DFT results

WC run on cubic SnCs₂I₆ in #225, +1% biaxial strain in the (110) plane finished: calculated bandgap energy = 0.22 eV
DFT (PBEsol) run on wolframite-type ScTaO4 in P2/c finished: calculated bandgap energy = 3.97 eV
r2SCAN meta-GGA run on monoclinic Zr₂PbBaO₆ in #8 finished: a-axis lattice constant = 5.979 Å, lattice constant b = 5.912 Å, unit-cell edge length c = 8.365 Å, mass density = 6.997 g/cm^3, average distance from each atom to its closest neighbor = 2.160 Å, cell angle beta (conventional cell) = 90.14 deg
GLLB-SC run on tetragonal ZnCdMg₆O₈ in #123 finished: CBM effective mass = 0.32 m0
GFN1-xTB (tight binding) run on orthorhombic Bi₂Se₃ in #62, +2% biaxial strain in the (100) plane finished: average volume per atom = 25.7 Å³/atom; vs experiment: unstrained Bi2Se3 (Pnma): volume = 28.11 Å³/atom (diffraction)
DFT (PBEsol) run on GeSSe, freestanding sheet, +2% biaxial strain in its plane (remark: doubtful) finished: conduction band minimum below the vacuum level = 6.02 eV
r2SCAN meta-GGA run on ZrSiC2 in R3m (remark: without LO-TO splitting) finished: highest phonon wavenumber at q = 0 (without LO–TO splitting) = 778 cm⁻¹
SevenNet-l3i5 (machine-learned potential) run on tetragonal ZnLiPS₄ in #82, -4.5% biaxial strain in the (001) plane finished: average volume per atom = 21.2 Å³/atom; vs experiment: unstrained ZnLiPS4 (I-4): volume = 20.96 Å³/atom (diffraction)
DFT (PBEsol) run on tetragonal ordered Ge₀.₅Si₀.₅C in #115 finished: calculated minimum direct energy gap = 1.765 eV
WC run on orthorhombic CuNiHf₂ in #38, -0.8% biaxial strain in the (010) plane finished: density of states within about 0.2 eV of the Fermi energy = 0.959 states/eV per atom, Fermi-surface average of vF = 2.255 10⁵ m/s, strain energy per atom = 1.391 meV/atom, mean in-plane normal stress in the tension-positive convention = -1.772 GPa
DFT (PBE) run on orthorhombic InNiAu₂ in #47 finished: speed of sound (shear waves, polycrystal) = 1.597 km s⁻¹, θD^el = 209.4 K
DFT (PBEsol) run on trigonal Al₃P₂As in #156 finished: formation energy = -0.53 eV/atom
PET-OMat-S (machine-learned potential) run on orthorhombic W₂VTiN₂ in #20 finished: formation energy = -0.60 eV/atom
DFT (PBE) run on hexagonal BiAgO₂ in #194 finished: calculated bandgap energy = 0.76 eV
MACE-MPA-0 (machine-learned potential) run on monoclinic Cu₅Pt in #12 finished: average volume per atom = 12.7 Å³/atom
r2SCAN+rVV10 run on trigonal MoNbSe₃Te in #156 finished: mass density = 6.738 g/cm^3, average distance from each atom to its closest neighbor = 2.601 Å, a-axis lattice constant = 3.438 Å, unit-cell edge length c = 13.32 Å, average distance from the Nb site to its 6 nearest neighbors = 2.677 Å
PET-OMat-S (machine-learned potential) run on tetragonal Ni₃Co₃Fe₂ in #115, -1% biaxial strain in the (001) plane finished: average volume per atom = 10.9 Å³/atom
MACE-MPA-0 (machine-learned potential) run on MnI₂, freestanding sheet (remark: without LO-TO splitting) finished: highest phonon wavenumber at q = 0 (without LO–TO splitting) = 185 cm⁻¹
rVV10 run on In2ClI in Amm2 finished: average volume per atom = 34.4 Å³/atom
r2SCAN meta-GGA run on hexagonal close-packed Zr, -1.5% biaxial strain in the (10-10) plane finished: density of states within about 0.2 eV of the Fermi energy = 0.852 states/eV per atom, strain energy per atom = 5.337 meV/atom, mean in-plane normal stress in the tension-positive convention = -2.392 GPa
AM05 run on trigonal Ca₂BaS₃ in #164 finished: average ε∞ = 5.252
CHGNet 0.3.0+D3(BJ) (machine-learned potential) run on 4H-GaSe, +1.2% biaxial strain in the (0001) plane finished: average volume per atom = 24.1 Å³/atom; vs experiment: unstrained GaSe (P63mc): volume = 24.41 Å³/atom (diffraction)
DFT (PBEsol) run on ThFe2H2 in P6/mmm finished: density of states within about 0.2 eV of the Fermi energy = 0.794 states/eV per atom, near-EF spin polarization = -47.53 %, largest on-site spin moment = 1.141 Bohr magnetons
RPBE run on cubic perovskite PbSnO3 in Pm-3m (remark: doubtful: the gap is so narrow that the bands may be inverted) finished: CBM effective mass = 0.18 m0